DFT results

When Rb3K3Hg3Te2Se (Imm2, No. 44) (at p = 4 GPa) is calculated with SevenNet-l3i5+D3(BJ) (machine-learned potential) (remark: doubtful: it relaxed to a cell whose proportions differ from the given one's by over 8%), the mean atomic volume is 30.5 Å³ per atom.

We ran PET-OMat-S (machine-learned potential) on Fe2CoNi (F222, No. 22) and found that its mean atomic volume is 11.3 Å³ per atom.

We ran SevenNet-l3i5 (machine-learned potential) on ScNi6P4 (P-6m2, No. 187) and found that its mean atomic volume is 12.0 Å³ per atom.

We ran MACE-MPA-0 (machine-learned potential) on Sr3MoO6 (C2/m) and found that its mean atomic volume is 15.3 Å³ per atom.

We ran MS-PBEl on Zr3Ru (Immm, No. 71) and found that its mean atomic volume is 20.0 Å³ per atom.

We ran HSE06 on LiB (P63/mmc) and found that its mean atomic volume is 10.7 Å³ per atom.

When HfCu4Zn (F-43m, No. 216) is calculated with LDA+U, the mean atomic volume is 12.8 Å³ per atom.

When BeHg3TeS3 (R3m, No. 160) (uniaxial strain ε = -2.4% along [1-100]) is calculated with MACE-MPA-0 (machine-learned potential), the mean atomic volume is 25.4 Å³ per atom.

We ran SG4 on CuAl3 (P-3m1, No. 164) and found that its mean atomic volume is 14.7 Å³ per atom.

When CsI2 (C2/m, No. 12) is calculated with PET-OMAD-S (machine-learned potential), the mean atomic volume is 51.3 Å³ per atom.

When Mg2Hg2SSe3 (P3m1) is calculated with LDA+SOC, the mean atomic volume is 25.6 Å³ per atom.

When TiSn3Te4S4 (P2/m) is calculated with LDA, the mean atomic volume is 24.8 Å³ per atom.

We ran PBEsol on tetragonal yttrium dicarbide and found that its mean atomic volume is 13.5 Å³ per atom. In the lab, it shows a volume of 13.95 Å³/atom (diffraction).

When KAlF2Cl2 (P4/mmm) is calculated with r2SCAN-L, the mean atomic volume is 18.0 Å³ per atom.

We ran HSE12 on dibarium stannate (Ba2SnO4) (Pbam, No. 55) and found that its mean atomic volume is 16.6 Å³ per atom. In experiments on Ba2SnO4 (I4/mmm), the volume is 16.17 Å³/atom (diffraction).

We ran r2SCAN+D3(BJ) on InGa5Te3Se3 (Cm, No. 8) (uniaxial strain ε = -1% along [010]) and found that its mean atomic volume is 28.4 Å³ per atom.

We ran r²SCAN on Sc3Zr2TiCo6 (Cmmm, No. 65) (remark: doubtful) and found that its mean atomic volume is 15.5 Å³ per atom.

When zinc silicon diarsenide (ZnSiAs2) (R3m, No. 160) (biaxially strained by -2% in the (11-20) plane) is calculated with r²SCAN, the mean atomic volume is 21.3 Å³ per atom.

When kesterite Cu2ZnGeTe4 (biaxially strained by -0.5% in the (001) plane) is calculated with MACE-MPA-0 (machine-learned potential), the mean atomic volume is 28.2 Å³ per atom.

We ran HSE06 on PtAl4Ge (P4/mmm, No. 123) and found that its mean atomic volume is 17.8 Å³ per atom.

We ran LDA on V2WMo (Fm-3m) (at 3 GPa) and found that its mean atomic volume is 13.6 Å³ per atom.

When Au3TaTe4 (P-43m, No. 215) is calculated with PBEsol, the mean atomic volume is 29.8 Å³ per atom.

We ran r²SCAN on HfZr2SiC4 (P3m1, No. 156) (biaxially strained by -1.5% in the (11-20) plane) and found that its mean atomic volume is 14.6 Å³ per atom.

When Be3CdSeTe3 (R3m, No. 160) is calculated with PBEsol, the mean atomic volume is 23.4 Å³ per atom.